| compound | symmetry | system | functional | remark | result | measured |
|---|---|---|---|---|---|---|
| trigonal Sn₂SSe₃ | P-3m1 | (0001) in-plane biaxial strain of -0.5% | PBE+D3(BJ) | - | calculated band gap 0.55 eV | - |
| rock-salt indium nitride | Fm-3m | - | PBE+D3(BJ) | without LO-TO splitting | highest optical phonon frequency at Γ 277 1/cm | InN (F-43m): highest zone-centre phonon = 457 cm⁻¹ (film, Raman scattering) |